{"formula": "BaCa2Cd", "sg": "Cmcm", "xc": "r²SCAN", "volume [Å³ per atom]": 41.4}
{"formula": "InTe", "sg": "Fm-3m", "case": "+2% uniaxial strain along [110]", "lab value": "unstrained InTe (Fm-3m): volume = 29.22 Å³/atom (diffraction)", "xc": "LDA", "volume [Å³ per atom]": 28.3}
{"formula": "Hf3IrAu2Al3", "sg": "P-62m", "case": "under an applied pressure of 12 GPa", "xc": "SCAN+rVV10", "volume [Å³ per atom]": 16.2}
{"formula": "Ti6MnCo", "sg": "Cmmm", "xc": "PET-MAD-S 1.6 (machine-learned potential)", "volume [Å³ per atom]": 15.1}
{"formula": "TaNb4VC3", "sg": "Cm", "xc": "GGA-PBEsol", "volume [Å³ per atom]": 13.3}
{"formula": "GeSnO2I2", "sg": "P4mm", "xc": "LDA", "remark": "doubtful: it relaxed to a cell whose proportions differ from the given one's by over 8%", "volume [Å³ per atom]": 20.5}
{"formula": "In2NbSbO8", "sg": "P2", "xc": "GGA-PBEsol", "volume [Å³ per atom]": 12.1}
{"formula": "Ag7Cu", "sg": "P4/mmm", "case": "-1% biaxial strain in the (110) plane", "xc": "GFN1-xTB (tight binding)", "volume [Å³ per atom]": 18.2}
{"formula": "V3Re3Sb2", "sg": "R32", "xc": "SevenNet-l3i5 (machine-learned potential)", "volume [Å³ per atom]": 15.4}
{"formula": "Ni2Nb2Si3Ge", "sg": "P4mm", "xc": "optPBE-vdW", "volume [Å³ per atom]": 14.2}
{"formula": "Ba2OsCoO6", "sg": "Fm-3m", "xc": "TM", "remark": "not the ground state", "volume [Å³ per atom]": 12.9}
{"formula": "MgSc2Zr", "sg": "P4/mmm", "xc": "GGA-PBEsol", "volume [Å³ per atom]": 22.8}